Q: What does PBE give for tetragonal Ba₃Zr₂S₄Te₃ (space group I4mm, tetragonal)?
A: The cell volume per atom is 32 Å3/atom.

Q: What does LDA give for orthorhombic Ga₂AsSb (space group Ima2, orthorhombic) (remark: doubtful: it includes the strain energy of another functional's geometry)?
A: The heat of formation is -0.2 eV atom⁻¹.

Q: What does PET-OMat-S (machine-learned potential) give for rhombohedral Fe₂AsBr (space group R3̄m, rhombohedral)?
A: The elastic modulus C11 is 90.51 GPa, the elastic modulus C12 is 79.60 GPa, the elastic modulus C13 is 23.90 GPa, the elastic modulus C33 is 94.37 GPa and the elastic modulus C44 is -3.80 GPa.

Q: What does PBEsol give for trigonal Ta₄CN (space group P31m, trigonal) (biaxially strained by +0.5% in the (0001) plane)?
A: The cell volume per atom is 13 Å3/atom.

Task: estimate the PBE result for Nb3VO8 (space group C222).
Answer: density of electronic states g(E) within roughly 0.4 eV on either side of the Fermi level 0.287 states/eV per atom, spin polarization ratio near the Fermi energy -18.67 % and maximum spin magnetic moment on a single atom 1.245 μB

Task: estimate the PBE+D3(BJ) result for half-Heusler MgAuSn (space group F4̄3m, cubic) (external pressure of 3 GPa).
Answer: cell volume per atom 22 Å3/atom
Experimentally, MgAuSn (F-43m) at ambient pressure has a volume of 21.95 Å³/atom (diffraction).

Q: What does MACE-MPA-0 (machine-learned potential) give for cubic MgPb₃ (space group Pm3̄m, cubic)?
A: The Voigt–Reuss–Hill shear modulus is 9.95 GPa, the Young's modulus E in the Hill approximation is 27.56 GPa, the elastic modulus C11 is 49.11 GPa, the elastic modulus C12 is 35.66 GPa, the elastic modulus C44 is 12.93 GPa and the Poisson's ratio (Hill) is 0.386.

Q: What does r2SCAN give for orthorhombic Ti₂PdSi₃ (space group C222, orthorhombic)?
A: The density of electronic states g(E) within roughly 0.4 eV on either side of the Fermi level is 0.698 states/eV per atom.

Task: estimate the PBEsol result for hexagonal CaCuP (space group P6₃/mmc, hexagonal) (-3% [0001] uniaxial strain).
Answer: softest optical mode frequency at q = 0 (negative if unstable) 110.1 1/cm

Task: estimate the WC result for rhombohedral YInN₂ (space group R3̄m, rhombohedral) (in the unit cell of ScInN₂) (remark: doubtful).
Answer: direction-averaged hole mass m_h (harmonic mean) 0.398 m_0

Q: What does HSE06@PBE give for trigonal Ga₂TeSe (space group P3m1, trigonal) (biaxially strained by -0.8% in the (0001) plane)?
A: The theoretical E_g is 1.2 eV.
Experiment gives GaTe0.5Se0.5 (alloy, monoclinic, C2/m) a band gap of 1.8 eV (nanostructure, photoluminescence).

Task: estimate the LDA result for rhombohedral V₂CO (space group R3̄m, rhombohedral).
Answer: heat of formation -1.4 eV atom⁻¹